Simulation summary

With r2SCAN+rVV10, we obtain for CNb2Se2 (#166) a volume of 17.2 Å³ per atom.
Calculations on LiCu5Pt6O12 (P2/m) with r2SCAN yield a volume of 11.7 Å³ per atom.
With r2SCAN, we obtain for Ge2Pt (#225) a volume of 18.2 Å³ per atom. Experiment gives Ge2Pt (Pnnm) a volume of 17.39 Å³/atom (diffraction).
Calculations on Y2Mo3O12 (C2/c) with HSE06 yield a volume of 13.5 Å³ per atom. In experiments on Y2Mo3O12 (P-421m), the volume is 16.54 Å³/atom (293 K, diffraction).